compound, symmetry, system, expt., theory, remark, result
clean Co(0001), -, "ordered monolayer of the alcohol C8H18O (R-OH → RO* + ½ H2, R = octyl), 5.44 molecules/nm², 2 per cell", -, rev-vdW-DF2, this kind of calculation missed its lab check; such changes were mostly too negative, work function shift relative to the uncoated surface -2.08 eV
a free-standing (111) film of 4 cation layers cut from monoclinic (P21/c) HfO2, -, bare, -, r2SCAN+rVV10, not checked against measurements, tensile (+) or compressive (−) surface stress along the cell's 7.26 Å axis 4.92 N/m; surface stress in the in-plane direction orthogonal to the 7.26 Å edge of the surface cell (positive values tensile) 2.25 N/m; absolute shear surface stress along the 7.26 Å lattice vector 1.40 N/m
Al2CuMg, #63, -, -, DFT-PBEsol, not checked against measurements, "areal ballistic conductance for transport normal to the (111) plane 0.662 ×10¹⁵ S/m²; ⟨G/A⟩ in the ballistic limit, averaged over all plane normals 0.625 ×10¹⁵ S/m²"
amorphous InGaZnO4 cooled from the melt at 3 K/ps, -, "In atom (bonded to 5 O; 3.41 Å from the defect) at an O vacancy holding two H (charge 0; as two H on metals; the missing O was bonded to 3 Ga; nearest metals Ga at 1.6 Å, Ga at 2.1 Å, Ga at 2.8 Å, Ga at 2.9 Å and Zn at 3.3 Å)", -, DFT (r2SCAN), "such values missed their lab check, which had only other elements; a learned potential made the glass; includes a lasting rearrangement of the glass", nuclear quadrupole interaction constant C_Q(¹¹⁵In) -239 MHz; quadrupolar asymmetry parameter ηQ 0.34
3C-carborundum, -, "tungsten atom occupying a silicon lattice site, q = +2, n_def = 1 × 10²⁰ cm⁻³, no scattering by free carriers", -, PBEsol (partly with r2SCAN force constants) + T-matrix and Boltzmann transport, "the same calculation in r2SCAN missed its lab check on dopants that give free carriers; the defect's scattering is probably a little low; from a small supercell, whose images affect the defect strongly", κ_lat(200 K) 174 W/(m K); κ_lat(400 K) 121 W/(m K); κ_lat(600 K) 92.9 W/(m K)
noncentrosymmetric orthorhombic Pca2₁ polymorph of Hf0.5Zr0.5O2, -, "(001) thin film under 0% biaxial strain, one quasirandom Hf16Zr16O64 supercell", -, r2SCAN+rVV10, -, effective number of nearest neighbors of Hf 6.8; mean interatomic distance from Hf to its bonded neighbors 2.133 Å; effective number of nearest neighbors of Zr 6.8; mean interatomic distance from Zr to its bonded neighbors 2.145 Å; effective number of nearest neighbors of O 3.4; mean interatomic distance from O to its bonded neighbors 2.138 Å
polar orthorhombic (Pca21) Hf0.5Zr0.5O2 with Ti on 6.25% of the cation sites, -, "(111) film at 0% biaxial strain, one quasi-random Hf15Zr15Ti2O64 cell, single domain, axis 1 the long one and 3 along the polarization as counted from fluorite", -, DFT (r2SCAN), not checked against measurements, piezoelectric stress coefficient e33 -1.87 C m⁻²; piezoelectric stress coefficient e31 -3.09 C m⁻²; piezoelectric stress coefficient e32 -2.25 C m⁻²; piezoelectric stress coefficient e15 -0.56 C m⁻²; piezoelectric stress coefficient e24 0.60 C m⁻²
CCHCHCHCO* → CCHCHCHC* + O* on Rh(111), -, -, -, optB88-vdW//rev-vdW-DF2, not checked against measurements, ΔE_rxn (species adsorbed separately) -0.32 eV
clean Ru(0001), -, "reaction iPrOH → OiPr* + H* (by O-H scission; iPrOH = isopropanol), supercell area 1.01 nm², p_gas = 10 Pa", -, transition-state theory on rev-vdW-DF2//r2SCAN+rVV10, this method missed its lab check on sticking probabilities; assumes that the H is carried off; with estimated vibrations, "log10 of the net rate per site in s⁻¹ at 150 °C, ignoring competing reactions 4.3; log10 of the net rate per site in s⁻¹ at 250 °C, ignoring competing reactions 3.8; log10 of the net rate per site in s⁻¹ at 350 °C, ignoring competing reactions 3.3; log10 of the net rate per site in s⁻¹ at 450 °C, ignoring competing reactions 2.9"
amorphous In-Ga-Zn oxide (In:Ga:Zn = 1:3:6), -, "O atom (neighbours Zn at 1.88 Å (which has 4 O), Zn at 1.99 Å (4 O), Zn at 2.03 Å (4 O), Zn at 2.09 Å (4 O); 3.8 Å from the defect) at an O vacancy (charge 0; the missing O was bonded to 2 Ga and 2 Zn; nearest metals Ga at 1.4 Å, Ga at 1.6 Å, Zn at 2.1 Å, Zn at 2.5 Å and Zn at 3.3 Å)", -, r2SCAN ΔSCF, not checked against measurements; a learned potential made the glass, O 1s binding energy relative to the average for oxygen in the defect-free film -0.33 eV
the reaction AlHBr2* → AlHBr* + Br* on Al-terminated Al3Ta(110), -, -, -, rev-vdW-DF2, this method missed its lab check, activation barrier relative to the adsorbed reactant 0.66 eV; transition-state energy relative to the gas-phase reactant -1.69 eV
solid Y2(C5H4Me)4(OiPr)2, -, "molecular crystal, sp. gr. P21/c, Z(primitive) = 2", -, rev-vdW-DF2, -, mean Y-O bond length 2.239 Å; mean Y-C bond length 2.675 Å; mean bridged Y-Y distance 3.526 Å; shortest intermolecular C···H distance 2.56 Å; shortest intermolecular d(H···H) 2.14 Å; shortest intermolecular d(C···C) 3.53 Å
tungsten hemicarbide, #162, "vacancy-mediated migration of molybdenum, at a W lattice site with a paired W vacancy, rich limits bounded by the pure elements or by spontaneously forming vacancies, no competing compounds included", -, PBEsol on r2SCAN geometries, the same calculation in r2SCAN missed its lab check; diffusion in real samples may be far faster, activation energy for diffusion including vacancy formation in the tungsten-rich limit 4.64 eV; activation energy for diffusion including vacancy formation in the carbon-rich limit 4.54 eV
bixbyite In2O3, Ia-3, N on O's site, -, r2SCAN with HSE06 band edges, the host's gap may be too narrow; this method missed its lab check, (+3/+2) level relative to the valence band maximum 1.12 eV; (+3/+2) level's depth below the conduction band minimum 1.48 eV; (0/−1) level relative to the valence band maximum 2.04 eV; (0/−1) level's depth below the conduction band minimum 0.57 eV
amorphous phase of In-Ga-Zn-O with 1:1:4 cation stoichiometry, -, "O atom (neighbours Ga at 1.87 Å (which has 4 O), Zn at 1.98 Å (3 O), Zn at 2.01 Å (5 O), Zn at 2.15 Å (4 O); 2.55 Å from the defect) at an O vacancy holding one H (charge +1; as H on metal; the missing O was bonded to 1 In and 3 Zn; nearest metals Zn at 1.9 Å, Zn at 1.9 Å, Zn at 1.9 Å, In at 2.4 Å and Zn at 3.4 Å)", -, DFT (r2SCAN), "such values missed their lab check; a learned potential made the glass; the sign means little, as η is near 1", C_Q (e²qQ/h) of ¹⁷O -3.56 MHz; quadrupolar asymmetry parameter ηQ 0.93
HfZrO4, P-1, "interstitial W, an ordered alloy", -, DFT (r2SCAN), -, Bader charge on W for defect charge state q = +6 2.98 e; Bader charge on W for defect charge state q = +5 2.69 e; Bader charge on W for defect charge state q = +3 2.04 e; Bader charge on W for defect charge state q = +2 1.71 e; Bader charge on W for defect charge state q = +1 1.30 e; Bader charge on W for defect charge state q = 0 0.99 e
Cu, Fm-3m, "N-N pair (interstitial N), 108-site supercell", -, DFT (r2SCAN), -, d(N–N) in the lowest-energy structure found 3.71 Å
perovskite SrTiO3 with 2 substitutional Sc_Ti and 1 V_O in 4 formula units, -, "minimum-energy arrangement among those tried, cell and ions relaxed to zero stress, Cm, pseudocubic directions a ≤ b ≤ c, single-domain state, fixed cell, 0 K", -, DFT-PBEsol, the same calculation in r2SCAN+rVV10 missed its lab check; omits the quantum motion that keeps real SrTiO3 non-polar, dielectric constant along c between fields of ±1 MV/cm 32.9; induced polarization at 1 MV/cm in the stiffer direction along the c axis 2.82 μC/cm2; dielectric energy density at 1 MV/cm along the stiffer of the ±c directions 1.40 J/cm³; dielectric polarization induced by a c-axis bias of 1 MV/cm of the softer polarity 2.84 μC/cm2; Wst at 1 MV/cm (field along the softer of ±c) 1.42 J/cm³
Si2H6 on the bare Ta-terminated θ-TaN(0001) surface, -, "molecular adsorption, coverage 1.12 nm⁻²", -, rev-vdW-DF2, "the same calculation in r2SCAN+rVV10 missed its lab check; partly dissociated, with a bond stretched by over 18%; the surface is metastable, as it has a lower form; at best metastable, as a reacted form is lower in r2SCAN+rVV10", adsorption energy (negative if bound) -5.23 eV
germanium, -, "defect pair of a substitutional boron atom and a substitutional tin atom, at the measured lattice, charge -1, atom: B with 3 Ge at 2.12 Å and 1 Sn at 2.30 Å, part of the defect", -, HSE06 ΔSCF on r2SCAN geometries, "such values missed their lab check, which had only other elements; one k-point can split like atoms by about 0.3 eV", ΔEB(B 1s) relative to B_Ge (q = -1) -0.18 eV
vanadium disilicide, #180, "(10-10) surface, outer planes as cut: Si/V2/Si/Si2 at depths of 0.0/0.7/1.4/2.0 Å", VSi2 (P6422): work function 4.63 eV (photoemission in ultrahigh vacuum), optB88-vdW//rev-vdW-DF2, not checked against measurements, electron work function 4.53 eV
"Pca2_1 Hf0.5Zr0.5O2:(Y,Gd) with 6.25% Y and 6.25% Gd on the cation sublattice and 3.12% charge-compensating V_O on the O sublattice", -, "zero pressure, single Hf14Zr14Y2Gd2O62 SQS realization, uniform (no nucleation or domain walls) switching via Pbcm with through-plane O displacement past the cations", -, r2SCAN+rVV10, -, anion switching displacement relative to the cations (mean) 0.770 Å; average dynamical charge per anion along the switching path -2.01 e
H-terminated Si(100)-(2×1) (one H per dimer atom), -, "band of the Si-H stretch of SiH bonded to three Si (3 modes per cell) at the reacting site before the step Si-H* + Hf(NEtMe)4 → Si-Hf(NEtMe)3* + HNEtMe, cell area 1.2 nm²", -, DFT-PBEsol, not checked against measurements, IR intensity per cell with the field normal to the surface 40 km/mol
C–H scission step C5H5(a) → cyclo[CCHCHCHCH](a) + H(a) on the TiN(100) slab with N/Ti termination, -, -, -, harmonic transition-state theory on optB88-vdW//rev-vdW-DF2, the same calculation in rev-vdW-DF2 missed its lab check on barriers, log10 of the forward rate constant in s⁻¹ at 200 °C -9.9; log10 of the forward rate constant in s⁻¹ at 300 °C -6.1; log10 of the forward rate constant in s⁻¹ at 400 °C -3.4; base-10 logarithm of the per-site reverse rate constant in s⁻¹ at 300 °C and unit coverages 6.8